Crystal  Space group  Case  Functional  Remark  Result  experiment
Au5Sn  R32  -  DFT (r2SCAN)  -  lattice constant a 5.134 Å; lattice constant c 14.53 Å  a = 5.092, c = 14.333 Å (diffraction)
HfSSe  R3m, no. 160  -  PBE0@PBE  -  calculated band gap 1.54 eV  -
PbBr$_2$  R-3m, no. 166  2D form, 3-layer slab  LDA (VWN)  -  calculated smallest direct gap 2.472 eV  bulk PbBr2 (Pnma): optical gap = 3.97 eV (8 K, polarized reflectance)
Ba$_2$ZnMoO$_6$  Fm-3m, no. 225  (1 1 0) slab, film thickness 8.7 Å  PET-OMat-S (machine-learned potential)  -  surface energy 0.69 J/m²  -
NiAl$_3$  R-3m, no. 166  -  PET-OMat-S (machine-learned potential)  -  volume 14.5 Å³ per atom  -
CdSb  Pbca  (001) surface, 13.1 Å film  DFT-PBE  -  mean distance to the nearest neighbour 2.828 Å; distance between the film's outermost nuclei 10.89 Å; shortest distance between two atoms 2.793 Å  -
ZrGa$_2$  Cmmm, no. 65  Zn atom occupying a Ga lattice site (site 2 of 3), Zn doping level: 12.5%  DFT-PBE  -  density of states within about 0.4 eV of the Fermi level 0.413 states/eV per atom  -
hcp Cu  -  (0001) slab, film thickness 8.4 Å  PW91  -  density of states within about 0.2 eV of the Fermi level 0.313 states/eV per atom  -
AgInSe$_2$  P4/nmm, no. 129  neutral Ag vacancy defect, supercell size: 32 atoms  DFT-PBEsol  -  density of states within about 0.4 eV of the Fermi level 0.329 states/eV per atom  -
Bi2SbSe3  P-3m1  Ge substituting for Sb, 1 in 4  PET-MAD-S 1.6 (machine-learned potential)  -  substitution energy -0.11 eV  -
InGaAlSb$_3$  P3m1, no. 156  Zn atom occupying an In lattice site, +1% biaxial strain in the (0001) plane (indexed on the ordered cell), 1 in 4  DFT-PBE  -  substitution energy 0.33 eV  -
L10 MnGa  P4/mmm, no. 123  (1 1 0) slab, film thickness 9.6 Å  DFT (LDA)  -  net magnetic moment 1.33 μB per atom  -
ScGaAl2P4  P4/mmm  (110) surface, 12.9 Å film  WC  doubtful: it includes the strain energy of another functional's geometry  surface energy 0.67 J/m²  -
RuCoSi$_2$  -  (001)-oriented film, thickness ≈ 9 Å  DFT-PBEsol  -  work function 4.57 eV  -
InGaSe$_2$  P6$_3$mc, no. 186  2D form, 1 monolayer  PBE+D3(BJ)  doubtful  ionization potential 6.05 eV  -
Nb$_2$CN  R-3m, no. 166  neutral Nb vacancy defect, supercell size: 28 atoms  DFT (LDA)  -  mean outward shift of the defect site's first shell of neighbours 0.044 Å; largest shift of a host atom 0.143 Å  -
ilmenite-type MnSnO3  R-3  -  DFT-PBE  -  largest spin moment on one atom 4.435 μB  -
LiC  Immm  (010) surface, 16.9 Å film  DFT-PBEsol  -  ionization potential 6.21 eV  -
ThGe$_2$  -  (001)-oriented film, thickness ≈ 10 Å  DFT-PBEsol  -  lattice constant a 4.117 Å; lattice constant b 16.76 Å; mean distance to the nearest neighbour 2.730 Å; height between the outermost atoms 8.086 Å  -
Si$_4$SnGe$_3$  P2$_1$/m, no. 11  -  PET-MAD-S 1.6 (machine-learned potential)  -  volume 22.8 Å³ per atom  -
InAuNiSn  P3m1, no. 156  (11-20) slab, film thickness 4.2 Å  vdW-DF2  -  work function 4.35 eV  -
Rb$_2$SbCl$_6$  -  (111)-oriented film, approximately 12 Å thick, with K on the outermost Rb sites  DFT-PBEsol  -  calculated band gap 0.00 eV  -
GaAlNAs  P3m1  -  DFT-PBEsol  -  lattice constant a 3.563 Å; lattice constant c 11.80 Å  -
CdZnSeTe  P3m1, no. 156  (11-20) slab, film thickness 8.7 Å  DFT-PBEsol  -  electron affinity 4.06 eV  -